compound; symmetry; system; method; remark; result; measured
massicot (plumbous oxide); -; -0.8% [001] uniaxial strain; DFT (LDA); -; effective mass of electrons 0.38 mₑ; -
tetragonal Mo8Sn; I4/mmm, no. 139; -; PET-OMat-S (machine-learned potential); -; cell volume per atom 16 Å³ per atom; -
RuAg7; I4/mmm; -; DFT-r2SCAN; -; magnetic moment per atom 0.0 Bohr magnetons per atom; -
tetragonal Zr3Co2Cu; P4/mmm, no. 123; -0.5% (001) biaxial strain; MACE-MPA-0 (machine-learned potential); -; "strain energy per atom 0.331 meV per atom; mean in-plane normal stress in the tension-positive convention -0.625 GPa"; -
Zn2TlAlCl4; Cm; -; DFT-HSE06; -; computed E_gap 0.0 eV; -
rhombohedral InAl6Sb7; R3, no. 146; -; DFT-HSE06; doubtful; effective mass of electrons 0.29 mₑ; -
trigonal Ga2AlPAs2; P3m1, no. 156; -; PBEsol+D3; -; directional harmonic mean hole mass ⟨1/mh*⟩⁻¹ 0.163 mₑ; -
hexagonal Ag4SrCS; P-6m2, no. 187; -; DFT-r2SCAN; -; cell volume per atom 21 Å³ per atom; -
orthorhombic copper silver sulfide; Cmcm, no. 63; -3% (001) biaxial strain; DFT-PBEsol; -; computed E_gap 0.0 eV; unstrained AgCuS (room-temperature orthorhombic (beta), Cmc21): band gap = 0.9 eV (optical diffuse reflectance)
tetragonal TaPt6Ga; P4/mmm, no. 123; -; DFT-HSE06; -; E_f -0.8 eV atom⁻¹; -
rhombohedral Nb5V2; R-3m, no. 166; -; DFT-PBEsol; -; density of electronic states g(E) within roughly 0.2 eV on either side of the Fermi level 1.518 states/eV per atom; -
rhombohedral ordered In0.25Ga0.75Sb0.75As0.25; R3m, no. 160; -; PET-OMAD-S (machine-learned potential); -; bulk modulus B0 49 GPa; -
Ta6W5Al; Immm; -; r2SCAN+rVV10; -; density of electronic states g(E) within roughly 0.4 eV on either side of the Fermi level 0.655 states/eV per atom; -
Cs4Rb4ZnHgBi4; C2/m; at 0.5 GPa; DFT-HSE06; -; computed smallest valence-to-conduction band gap at the same k-point 0.916 eV; -
tetragonal Sr3Sc2O7; I4/mmm, no. 139; -0.75% (001) biaxial strain; SOGGA; -; "density of electronic states g(E) within roughly 0.4 eV on either side of the Fermi level 0.878 states/eV per atom; strain energy per atom 1.364 meV per atom; mean in-plane normal stress in the tension-positive convention -1.875 GPa"; -
β-gallium monoselenide; -; +2% strain along [11-20], no Poisson relaxation; SCAN0; -; computed E_gap 2.6 eV; unstrained GaSe (P63/mmc): band gap = 2.0 eV
monoclinic C4Br2F6Te; C2/c, no. 15; P = 3 GPa; vdW-DF2; -; directional harmonic mean hole mass ⟨1/mh*⟩⁻¹ 1.611 mₑ; -
La3RhS2; I4/mmm; -; PBEsol+DMFT; -; computed E_gap 0.0 eV; -
monoclinic Ca2Ag2MnNi7; Pm, no. 6; -; DFT-r2SCAN; -; E_f 0.0 eV atom⁻¹; -
rhombohedral Y3AlO6; R3, no. 146; P = 3 GPa; DFT-PBEsol; -; computed E_gap 4.6 eV; -
CaFeSi2O6 hedenbergite; -; spin-restricted; LDA+U; doubtful: it includes the strain energy of another functional's geometry; total energy with respect to the ferromagnetically initialised solution 1361 meV per Fe atom; -
Zr2ScRh3; Immm; -; vdW-DF; -; density of electronic states g(E) within roughly 0.2 eV on either side of the Fermi level 0.616 states/eV per atom; -
triclinic FeCo3Pd; P-1, no. 2; ordered P-1 structure with 62% unlike-atom pairs; DFT-PBEsol; -; E_f 0.1 eV atom⁻¹; -
tetragonal LiCaBN2; I-4m2, no. 119; -; RPA@r2SCAN; -; E_f -1.0 eV atom⁻¹; -